With LDA, we obtain for wurtzite Si0.5Ge0.5 (P63mc) an average volume per atom of 20.6 Å³/atom.

With LDA, we obtain for Mg3Sb2 (Pn-3m) an average volume per atom of 28.8 Å³/atom. Experimentally, Mg3Sb2 (P-3m1) has a volume of 26.18 Å³/atom (diffraction).

Calculations on 2H-SiC (P63mc) with PBE+D3(BJ) yield an average volume per atom of 10.4 Å³/atom. In experiments on SiC (P63mc), the volume is 10.34 Å³/atom (diffraction).

Calculations on Sn6S5Se (P-3m1) with GGA-PBEsol yield an average volume per atom of 24.1 Å³/atom.

Calculations on Li4Tl3GaSe8 (R3m) with PET-OMAD-S (machine-learned potential) yield an average volume per atom of 25.5 Å³/atom.

Calculations on Sr3ZrHf2O9 (P4/mmm) (ε_biax = -1.5% in the (110) plane) with r²SCAN yield an average volume per atom of 13.7 Å³/atom.

Calculations on Li9Sn4 (P63/mmc) (ε_biax = -0.8% in the (0001) plane) with GGA-PBE yield an average volume per atom of 18.9 Å³/atom.

With LDA, we obtain for RuTi (Pm-3m) an average volume per atom of 13.8 Å³/atom. Experimentally, RuTi (Pm-3m) has a volume of 14.42 Å³/atom (diffraction).

Calculations on Ti3Mo3Al2C4 (P3m1) with r²SCAN yield an average volume per atom of 12.4 Å³/atom.

With GGA-PBEsol, we obtain for InBAl4N6 (Cm) an average volume per atom of 10.4 Å³/atom.

Calculations on ordered Ga0.5Al1.5O3 (R3) (ε_biax = -1.5% in the (11-20) plane) with GGA-PBEsol yield an average volume per atom of 8.7 Å³/atom.

Calculations on spinel Sn3N4 with PET-OMAD-S (machine-learned potential) yield an average volume per atom of 13.2 Å³/atom.

With CHGNet 0.3.0+D3(BJ) (machine-learned potential), we obtain for K6Si2O7 (P21/c) (ε_biax = +4.5% in the (100) plane) an average volume per atom of 17.9 Å³/atom. When unstrained K6Si2O7 (P21/c) is measured, the volume is 17.05 Å³/atom (diffraction).

Calculations on InGa2As2Sb (Imm2) (ε_biax = +2% in the (001) plane) with PET-OMat-S (machine-learned potential) yield an average volume per atom of 28.2 Å³/atom.

With GGA-PBEsol, we obtain for InGaZnO4 (R3m) (-1.5% uniaxial strain along [0001]) an average volume per atom of 11.7 Å³/atom.

With GGA-PBE, we obtain for Ta2WCN2 (Amm2) (uniaxially strained by -3% along [010]) an average volume per atom of 11.4 Å³/atom.